According to PBEsol+DMFT, YRh2Sn [I4/mmm] has a largest lasting moment of a d shell in the paramagnet of 0.031 μB, a largest instantaneous moment of a d shell of 1.171 μB and a mass enhancement of the quasiparticles of 1.081. According to revM06, CdSc2SeTe3 [P1] has a volume of 35 Å³/atom. According to PET-OMat-S (machine-learned potential), TiWMoIr [F-43m] has a volume of 15 Å³/atom. At the DFT (PBEsol) level, half-Heusler ZrCoBi shows a mean lattice thermal conductivity at 300 K of 17.66 W/(m K) and a mean lattice thermal conductivity at 300 K with a single isotope of each element of 18.00 W/(m K). In experiments on it, the thermal conductivity is 16.2 W/(m K) (polycrystal, 98.1% dense, 295 K, less the electrons' part, laser flash). According to OFR2, Ti3VAl2C2 [P3m1] has a density of states within about 0.2 eV of the Fermi level of 0.424 states/eV per atom. At the hybrid DFT (HSE06) level, Sr2RuZnO6 [I4/m] shows a formation energy of -1.8 eV/atom. According to HSEsol+SOC, Ba2SrIn [P4mm] has a volume of 48 Å³/atom. At the hybrid DFT (HSE06) level, NbS2 [P4_2/mnm] (at p = 2.5 GPa) shows a lowest optical phonon at the zone centre (negative if imaginary) of 43.40 cm⁻¹. According to optB86b-vdW, SrMg2H6 [P4/mmm] has a lowest optical phonon at the zone centre (negative if imaginary) of 163.6 cm⁻¹. At the hybrid DFT (HSE06) level, CaIn2TiO6 [R3] shows a calculated band gap of 4.3 eV. At the DFT (PBEsol) level, RuRh4Ga5 [P4/mmm] (remark: without LO-TO splitting) shows a highest zone-center phonon of 252 cm-1. According to hybrid DFT (HSE06), In2AlNAs2 [P3m1] has a volume of 22 Å³/atom.